PET-MAD-S 1.6 (machine-learned potential) predicts that Li2TlPO4 (space group I-42m, #121) (uniaxial strain ε = -1% along [100]) (remark: without LO-TO splitting) has a maximum zone-center phonon frequency (no LO-TO splitting) of 966 cm-1.

DFT (PBEsol) predicts that Ti3Ga (space group P6_3/mmc, #194) (at the lattice parameters of Ti3Sn) (remark: without LO-TO splitting) has a maximum zone-center phonon frequency (no LO-TO splitting) of 249 cm-1.

DFT (PBEsol) predicts that TaNb5 (space group C2/m, #12) (remark: without LO-TO splitting) has a maximum zone-center phonon frequency (no LO-TO splitting) of 199 cm-1.

DFT (PBEsol) predicts that InAlSTe (space group Pm, #6) ((001) biaxial strain, ε = -0.5%) (remark: without LO-TO splitting) has a maximum zone-center phonon frequency (no LO-TO splitting) of 414 cm-1.

DFT (PBEsol) predicts that LuTaSe4 (space group P2/c, #13) (uniaxial strain ε = -1% along [010]) (remark: without LO-TO splitting) has a maximum zone-center phonon frequency (no LO-TO splitting) of 267 cm-1.

DFT (r2SCAN) gives Ag2ZnSe4 (space group I4_1/a, #88) (at the lattice parameters of Ag2CdSe4) (remark: without LO-TO splitting) a maximum zone-center phonon frequency (no LO-TO splitting) of 221 cm-1.

PET-OMAD-S (machine-learned potential) gives TiTaNbAl (space group F-43m, #216) (at the lattice parameters of TiTaMoAl) (remark: without LO-TO splitting) a maximum zone-center phonon frequency (no LO-TO splitting) of 334 cm-1.

DFT (PBEsol) gives MgGeO3 ilmenite (uniaxial strain ε = -2% along [0001]) (remark: without LO-TO splitting) a maximum zone-center phonon frequency (no LO-TO splitting) of 698 cm-1. When unstrained MgGeO3 (R-3) is measured, the highest zone-centre phonon is 722 cm⁻¹ (powder, Raman and infrared spectroscopy).